DFT results

D022 NbAl3 [I4/mmm] / DFT (PBEsol) / unit-cell edge length a 3.823 Å / lattice constant c 8.567 Å / density ρ 4.611 g/cm^3 / mean NN distance 2.703 Å / shortest Nb–neighbor distance in the first coordination shell 2.703 Å / longest Nb bond length in the first coordination shell 2.871 Å [experiment: a = 3.845, c = 8.601 Å (diffraction); NbAl3 (DO22, I4/mmm): density = 4.5 g/cm³ (approximate)]
Ag3 Cu1 Ni2 Sn2 [Pm], under +4.5% shear between [100] and [010] / DFT (PBEsol) / electronic density of states near the Fermi level (within about 0.2 eV) 0.442 states/eV per atom / strain energy per atom 1.614 meV per atom / shear component of the stress tensor 0.708 GPa